crystal  symmetry  case  method  remark  result  lab value
rhombohedral As5 Ga8 P3  R3m, No. 160  -  HSE  -  calculated widest gap in the density of states around EF 1.746 eV; calculated energy gap between occupied and unoccupied states 1.746 eV  -
Ge1 P1  -  sheet  r²SCAN  -  calculated widest gap in the density of states around EF 1.551 eV; calculated energy gap between occupied and unoccupied states 1.551 eV  -
tetragonal As4 Be1 Cd1 Ge2  I4̄, No. 82  neutral germanium-on-arsenic antisite, 32-atom supercell  HSE  -  calculated widest gap in the density of states around EF 0.610 eV; calculated energy gap between occupied and unoccupied states 0.000 eV  -
Cr2TiO4  C2/c  Ga substituting for Ti, 1 in 4  HSE  -  calculated widest gap in the density of states around EF 1.446 eV; calculated energy gap between occupied and unoccupied states 0.000 eV  -
orthorhombic Cd3 Mg1 Se1 Te3  Pmm2, No. 25  neutral cadmium vacancy (site 2 of 3), 32-atom supercell  MS1  -  calculated widest gap in the density of states around EF 1.371 eV; calculated energy gap between occupied and unoccupied states 0.000 eV  -
triclinic Al3 As3 Ga5 P5  P1, No. 1  -  HSE  -  calculated widest gap in the density of states around EF 1.193 eV; calculated energy gap between occupied and unoccupied states 1.193 eV  -
trigonal In1 Sb5 Te9  P3m1, No. 156  neutral indium-on-antimony antisite (site 3 of 5), 45-atom supercell  B3LYP  -  calculated widest gap in the density of states around EF 0.780 eV; calculated energy gap between occupied and unoccupied states 0.780 eV  -
orthorhombic C7 Si6 Ti1  Imm2, No. 44  germanium-for-silicon substitution (site 1 of 3), 3.33% Ge substitution  HISS  doubtful: the cell isn't fully relaxed  calculated widest gap in the density of states around EF 2.375 eV; calculated energy gap between occupied and unoccupied states 2.375 eV  -
Al7As5Sb2  I-4m2  neutral Sb vacancy, 28-atom cell  HSE  -  calculated widest gap in the density of states around EF 0.617 eV; calculated energy gap between occupied and unoccupied states 0.000 eV  -
1T-PtS₂  P3̄m1, No. 164  zinc-for-platinum substitution, site fraction 1/9  vdW-DF2  doubtful: the moment doesn't fit the electron count, so bands are partly filled on this k-mesh  calculated widest gap in the density of states around EF 0.278 eV; calculated energy gap between occupied and unoccupied states 0.000 eV  undoped PtS2 (P-3m1): band gap = 0.95 eV (layer-type structure)
ramsdellite TiO₂  -  -  HSE  -  calculated widest gap in the density of states around EF 4.137 eV; calculated energy gap between occupied and unoccupied states 4.137 eV  TiO2 (phase not stated): band gap = 3.2 eV (pure)
orthorhombic LaGaO₃  Pnma, No. 62  -  HSE  -  calculated widest gap in the density of states around EF 5.452 eV; calculated energy gap between occupied and unoccupied states 5.452 eV  band gap = 4.4 eV (orthorhombic perovskite)
monoclinic Cd2 Hg1 Mg3 Te6  Cm, No. 8  -  HSE  -  calculated widest gap in the density of states around EF 1.772 eV; calculated energy gap between occupied and unoccupied states 1.772 eV  -
cubic InP  F4̄3m, No. 216  scandium-for-indium substitution, site fraction 1/16  DD-RSH-CAM  -  calculated widest gap in the density of states around EF 1.455 eV; calculated energy gap between occupied and unoccupied states 1.455 eV  undoped InP (zinc blende, F-43m): band gap = 1.34 eV (300 K)
tetragonal Cd1 Fe2 O4  I4₁/amd, No. 141  -  HSE  -  calculated widest gap in the density of states around EF 3.020 eV; calculated energy gap between occupied and unoccupied states 3.020 eV; maximum local spin moment 4.184 μ_B  Cd1 Fe2 O4 (Fd-3m): band gap = 2.3 eV (n-type electrode)
ferroelectric LiTaO₃  R3c, No. 161  aluminum-for-tantalum substitution, site fraction 1/8  LAK  -  calculated widest gap in the density of states around EF 3.227 eV; calculated energy gap between occupied and unoccupied states 0.806 eV  undoped LiTaO3 (R3c): optical gap = 4.64 eV (single crystal, optical absorption)